Computed values

Calculations on half-Heusler SnPdZr with MACE-MPA-0 (machine-learned potential) yield a volume of 22 Å³/atom. Measurements on SnPdZr (F-43m) find a volume of 21.05 Å³/atom (diffraction).

With PBE+D3(BJ), we obtain for Sn₃TiZrSe₁₀ in Cm a volume of 24 Å³/atom.

With EAM (force field), we obtain for CuNiCo₂ in I4/mmm a volume of 11 Å³/atom.

Calculations on Co₄MgCaO₈ in Amm2 with LDA yield a volume of 9 Å³/atom.